Simulation summary

InGa5N6 (No. 8) (-2% biaxial strain in the (001) plane) was studied in GFN1-xTB (tight binding), where its mean atomic volume equals 13 Å³ per atom.

Within MACE-MPA-0 (machine-learned potential), IrCo (No. 166) is found to have a mean atomic volume of 13 Å³ per atom.

Within Stillinger-Weber (force field), wurtzite cadmium telluride (No. 186) is found to have a mean atomic volume of 34 Å³ per atom. Measurements on CdTe (F-43m) find a volume of 34.01 Å³/atom (diffraction).

Within optB88-vdW, CoPt2Ni3Si6 (P4mm) is found to have a mean atomic volume of 13 Å³ per atom.

Co4GeTi (No. 187) (at 20 GPa) was studied in DFT (PBE), where its mean atomic volume equals 11 Å³ per atom.

Cd2Zn3Se4Te (No. 44) (-1.5% biaxial strain in the (001) plane) was studied in revPBE, where its mean atomic volume equals 28 Å³ per atom.

PrNi2Sb2 (No. 139) was studied in PET-OMat-S (machine-learned potential) (remark: not the ground state), where its mean atomic volume equals 21 Å³ per atom.

V3Co4NiSi4 (Pm) was studied in PET-OMat-S (machine-learned potential), where its mean atomic volume equals 12 Å³ per atom.

Ga3AlO6 (No. 8) (+1.5% uniaxial strain along [001]) was studied in DFT (PBE), where its mean atomic volume equals 11 Å³ per atom.

rock salt strontium selenide was studied in SevenNet-l3i5 (machine-learned potential), where its mean atomic volume equals 31 Å³ per atom. Measurements on it find a volume of 30.23 Å³/atom (diffraction).

Within DFT (PBE), CoSi2 (I4/mmm) (at 4 GPa) is found to have a mean atomic volume of 12 Å³ per atom. In the lab, CoSi2 (Fm-3m) at ambient pressure shows a volume of 12.87 Å³/atom (diffraction).

Within DFT (PBEsol), Zn2PI (No. 160) (at 0.5 GPa) is found to have a mean atomic volume of 25 Å³ per atom.